{"compound": "orthorhombic Ca2CrO3", "space_group": "Immm", "method": "r2SCAN+U", "highest magnetic moment on any atom [Bohr magnetons]": 2.68, "magnetic polarization J [T]": 0.00, "FM stabilisation energy against the most favourable competing order [meV per magnetic atom]": -318}
{"compound": "orthorhombic HgCo2O4", "space_group": "Pmma", "method": "PBE", "highest magnetic moment on any atom [Bohr magnetons]": 0.37, "magnetic polarization J [T]": 0.00, "magnitude of the spin polarisation of the Fermi-level density of states [%]": 0.0, "FM stabilisation energy against the most favourable competing order [meV per magnetic atom]": -5}
{"compound": "hexagonal RbNiF4", "space_group": "P-62m", "method": "r2SCAN+U", "highest magnetic moment on any atom [Bohr magnetons]": 0.92, "magnetic polarization J [T]": 0.00, "FM stabilisation energy against the most favourable competing order [meV per magnetic atom]": -60}
{"compound": "VBr2", "space_group": "Pnnm", "method": "r2SCAN+U", "highest magnetic moment on any atom [Bohr magnetons]": 2.61, "magnetic polarization J [T]": 0.46, "FM stabilisation energy against the most favourable competing order [meV per magnetic atom]": 4.3}
{"compound": "SrMnRuGe2", "space_group": "P4/nmm", "method": "r2SCAN", "highest magnetic moment on any atom [Bohr magnetons]": 3.81, "magnetic polarization J [T]": 0.00, "magnitude of the spin polarisation of the Fermi-level density of states [%]": 0.0, "FM stabilisation energy against the most favourable competing order [meV per magnetic atom]": -140}
{"compound": "FeCrO3(PO4)", "space_group": "P21", "method": "r2SCAN+U", "highest magnetic moment on any atom [Bohr magnetons]": 3.95, "magnetic polarization J [T]": 0.00, "FM stabilisation energy against the most favourable competing order [meV per magnetic atom]": -12}
{"compound": "hexagonal AcZnGe", "space_group": "P-6m2", "method": "r2SCAN+rVV10", "highest magnetic moment on any atom [Bohr magnetons]": 0.10, "magnetic polarization J [T]": 0.03, "magnitude of the spin polarisation of the Fermi-level density of states [%]": 8}
{"compound": "tetragonal Ba2YFe3O8", "space_group": "P4/mmm", "method": "r2SCAN", "highest magnetic moment on any atom [Bohr magnetons]": 3.71, "magnetic polarization J [T]": 0.00, "FM stabilisation energy against the most favourable competing order [meV per magnetic atom]": -310, "experiment": "ordered moment 3.8 μB (for Fe, 10 K, neutron diffraction)"}
{"compound": "tetragonal lithium iron arsenide", "space_group": "P4/nmm", "method": "r2SCAN+rVV10", "highest magnetic moment on any atom [Bohr magnetons]": 2.79, "magnetic polarization J [T]": 0.00, "magnitude of the spin polarisation of the Fermi-level density of states [%]": 0.0, "FM stabilisation energy against the most favourable competing order [meV per magnetic atom]": -102}
{"compound": "tetragonal Eu2NiO4", "space_group": "I4/mmm", "method": "r2SCAN+rVV10", "remark": "the magnetic order is undecided", "highest magnetic moment on any atom [Bohr magnetons]": 6.20, "magnetic polarization J [T]": 1.92, "magnitude of the spin polarisation of the Fermi-level density of states [%]": 100, "FM stabilisation energy against the most favourable competing order [meV per magnetic atom]": 2}
{"compound": "B2 ScCo", "method": "r2SCAN", "highest magnetic moment on any atom [Bohr magnetons]": 1.18, "magnetic polarization J [T]": 0.00, "magnitude of the spin polarisation of the Fermi-level density of states [%]": 0.0}
{"compound": "monoclinic Ag2CuPtO4", "space_group": "P2/m", "method": "r2SCAN", "highest magnetic moment on any atom [Bohr magnetons]": 0.53, "magnetic polarization J [T]": 0.00, "FM stabilisation energy against the most favourable competing order [meV per magnetic atom]": -85}
{"compound": "CrBe3", "space_group": "P63/mmc", "method": "r2SCAN", "highest magnetic moment on any atom [Bohr magnetons]": 1.99, "magnetic polarization J [T]": 0.00, "magnitude of the spin polarisation of the Fermi-level density of states [%]": 0.0, "FM stabilisation energy against the most favourable competing order [meV per magnetic atom]": -98}
{"compound": "cubic LiTl2FeCl6", "space_group": "Fm-3m", "method": "r2SCAN+U+rVV10", "highest magnetic moment on any atom [Bohr magnetons]": 4.06, "magnetic polarization J [T]": 0.00, "FM stabilisation energy against the most favourable competing order [meV per magnetic atom]": -10.5}
{"compound": "FeReSiO7", "space_group": "R3", "method": "r2SCAN+U", "highest magnetic moment on any atom [Bohr magnetons]": 3.84, "magnetic polarization J [T]": 0.00, "FM stabilisation energy against the most favourable competing order [meV per magnetic atom]": -6}
{"compound": "hexagonal MnCoSi", "method": "r2SCAN+rVV10", "highest magnetic moment on any atom [Bohr magnetons]": 3.24, "magnetic polarization J [T]": 0.00, "magnitude of the spin polarisation of the Fermi-level density of states [%]": 0.0, "FM stabilisation energy against the most favourable competing order [meV per magnetic atom]": -27, "experiment": "MnCoSi (TiNiSi type, Pnma): ordered moment 2.6 μB (for Mn)"}
{"compound": "tetragonal CuFeCl4", "space_group": "P-42c", "method": "PBE", "highest magnetic moment on any atom [Bohr magnetons]": 3.53, "magnetic polarization J [T]": 0.00, "FM stabilisation energy against the most favourable competing order [meV per magnetic atom]": -18}
{"compound": "orthorhombic CaLaFeAs4", "space_group": "Fmm2", "method": "r2SCAN", "highest magnetic moment on any atom [Bohr magnetons]": 2.88, "magnetic polarization J [T]": 0.00, "magnitude of the spin polarisation of the Fermi-level density of states [%]": 0.0, "FM stabilisation energy against the most favourable competing order [meV per magnetic atom]": -410}
{"compound": "monoclinic Na2Co3S4", "space_group": "Cm", "method": "r2SCAN", "highest magnetic moment on any atom [Bohr magnetons]": 2.20, "magnetic polarization J [T]": 0.20, "FM stabilisation energy against the most favourable competing order [meV per magnetic atom]": -49}
{"compound": "full-Heusler Mn2TiAl", "method": "r2SCAN", "highest magnetic moment on any atom [Bohr magnetons]": 2.39, "magnetic polarization J [T]": 0.71, "magnitude of the spin polarisation of the Fermi-level density of states [%]": 18}
{"compound": "tetragonal CrO(AsO4)", "space_group": "P4/n", "method": "r2SCAN+U", "highest magnetic moment on any atom [Bohr magnetons]": 0.83, "magnetic polarization J [T]": 0.14, "FM stabilisation energy against the most favourable competing order [meV per magnetic atom]": 1}
{"compound": "Nb6AlSn", "space_group": "Pm-3", "method": "r2SCAN", "highest magnetic moment on any atom [Bohr magnetons]": 0.11, "magnetic polarization J [T]": 0.11, "magnitude of the spin polarisation of the Fermi-level density of states [%]": 6, "FM stabilisation energy against the most favourable competing order [meV per magnetic atom]": 1}
{"compound": "hexagonal LuCoGa", "space_group": "P-62m", "method": "r2SCAN", "highest magnetic moment on any atom [Bohr magnetons]": 1.02, "magnetic polarization J [T]": 0.00, "magnitude of the spin polarisation of the Fermi-level density of states [%]": 0.0}
{"compound": "NaNiO2", "space_group": "C2/c", "method": "r2SCAN+U", "remark": "the magnetic order is undecided", "highest magnetic moment on any atom [Bohr magnetons]": 1.02, "magnetic polarization J [T]": 0.30, "FM stabilisation energy against the most favourable competing order [meV per magnetic atom]": 0.5, "experiment": "NaNiO2 (monoclinic Jahn-Teller distorted layered structure, C2/m): ordered moment 1 μB (powder, for Ni, neutron diffraction)"}